When the (11-20) surface plane of AgPt (space group P-6m2) (film thickness 8.4 Å) is calculated with PBE, the average distance from each atom to its closest neighbor is 2.709 Å, the height difference between the highest and lowest nuclei in the film is 7.282 Å and the minimum nearest-neighbour distance is 2.603 Å. We ran r2SCAN on Ta substituting for Ti in cubic SrTiO3 (space group Pm-3m) (1 in 8) (remark: doubtful) and found that its ΔE_sub is 0.70 eV. When CSi (space group P3m1) is calculated with PBE, the calculated largest energy gap near the Fermi level is 1.737 eV and the calculated gap between the highest occupied and lowest unoccupied levels is 1.737 eV. As measured, CSi (6H, P63mc) has a band gap of 2.86 eV (300 K). We ran PBE+D3(BJ) on the (10-10) surface of Li5Al4 (space group P-3m1) (3.8 Å film) and found that its average DOS within approximately ±0.2 eV of the Fermi level is 0.441 states/eV per atom. When a neutral vacancy on the sodium sublattice in ferroelectric NNaO2 (32-atom cell, μi = μi(pure element)) is calculated with PBE+D3(BJ) (remark: doubtful: it includes the strain energy of another functional's geometry), the E_f is 4.23 eV. We ran PBEsol on a neutral vacancy on the oxygen sublattice (next to 1 Cd and 3 Rh) in CdO8Rh4Zn (space group F-43m) (28 atoms/cell) and found that its average outward movement of the atoms coordinating the defect site is -0.240 Å and its displacement d_max of the most displaced host atom is 0.623 Å. We ran HSE06 on bromine incorporated on the tellurium sublattice in Mg2SeTe (space group P-4m2) (on 1 of 8 sublattice sites) and found that its calculated gap between the highest occupied and lowest unoccupied levels is 0.000 eV, its total magnetization of the cell is 1 μB and its largest atomic spin magnetic moment is 0.013 μB. When CaGe2Pd2 (space group I4/mmm) is calculated with PBE, the a is 4.351 Å, the c is 10.19 Å, the mass density is 6.852 g/cc, the average distance from each atom to its closest neighbor is 2.686 Å and the minimum nearest-neighbour distance is 2.525 Å. Experiment gives CaGe2Pd2 (I4/mmm) a = 4.322, c = 9.967 Å (ThCr2Si2-type tetragonal, 300 K, powder XRD). We ran PBE+D3(BJ) on the (10-10) surface plane of CdPbS2 (space group R-3m) (film thickness 4.6 Å) (remark: doubtful: it includes the strain energy of another functional's geometry) and found that its surface formation energy is 0.55 J m-2. When CuNi2Sn (space group Ama2) is calculated with SevenNet-0 (machine-learned potential), the volume is 13.3 Å3/atom. Experimentally, CuNi2Sn (Fm-3m) has a volume of 13.05 Å³/atom (diffraction). We ran PBEsol on NaReO4 (space group I41/a) (remark: doubtful) and found that its c is 11.55 Å. When it is measured, a = 5.362, c = 11.718 Å (scheelite). We ran PBE on the (001) surface plane of Nb2Ta3 (space group C2/m) (film thickness 15.4 Å) (remark: doubtful: it includes the strain energy of another functional's geometry) and found that its surface formation energy is 2.30 J m-2. When the (11-20) surface plane of BrCuHLi (space group R3m) (film thickness 7.5 Å) is calculated with GLLB-SC, the calculated smallest direct gap is 5.006 eV. When neutral antisite zinc on the tin sublattice in chalcopyrite-type P2SnZn (32 atoms/cell) is calculated with PBEsol, the calculated largest energy gap near the Fermi level is 0.739 eV and the calculated gap between the highest occupied and lowest unoccupied levels is 0.000 eV. Experimentally, undoped P2SnZn (I-42d) has a band gap of 1.45 eV (298 K). We ran rVV10 on Si4TiV (space group Amm2) and found that its average DOS within approximately ±0.2 eV of the Fermi level is 0.501 states/eV per atom. When the (11-20) surface plane of BeS3Zn2 (space group P3m1) (film thickness 7.3 Å) is calculated with PET-MAD-S 1.6 (machine-learned potential), the surface formation energy is 0.49 J m-2. We ran MACE-MPA-0 (machine-learned potential) on a neutral interstitial nitrogen atom in AlCuNi (space group P3m1) (27-atom cell, μi = μi(pure element)) and found that its E_f is 0.58 eV. We ran PBEsol on PdNiGeSi (space group Pmc21) and found that its lowest optical-branch frequency at the BZ center (negative for an imaginary mode) is 108.9 cm⁻¹. When Au substituting for Ni in RuNiAl2 (space group Fm-3m) (1 in 8) is calculated with rev-vdW-DF2, the average DOS within approximately ±0.4 eV of the Fermi level is 0.414 states/eV per atom. When a sheet of Bi2Sb4Se6Te3 (space group C2/m) (1 layer) is calculated with r²SCAN+D3(BJ), the hole eff. mass (directional harmonic avg.) is 1.073 m_0. We ran MACE-MPA-0+D3(BJ) (machine-learned potential) on PtSiTi (space group Pnma) and found that its volume is 14.5 Å3/atom. When a (110)-oriented film of Co (thickness ≈ 9 Å) is calculated with PBEsol, the average DOS within approximately ±0.2 eV of the Fermi level is 1.125 states/eV per atom, the spin polarization ratio near the Fermi energy is -72.46 % and the largest atomic spin magnetic moment is 1.821 μB. When CdS5Zn4 (space group R3m) is calculated with PBE, the E_form is -0.75 eV per atom. When a neutral O vacancy (next to 1 Ta and 1 Ti) in Ba3TaTi2O9 (space group P-3m1) (30-atom cell, from the pure elements) is calculated with PBE, the E_f is 6.06 eV.